orthorhombic RuB2 (ruthenium diboride) (Pmmn), ε_biax = +1% in the (010) plane, all other strains zero | DFT (r2SCAN) | ρ(300 K) 31.1 μΩ cm; vs experimental value: unstrained RuB2 (orthorhombic layered, puckered boron honeycomb, Pmmn): resistivity = 22.5 μΩ cm (315 K, electrical transport)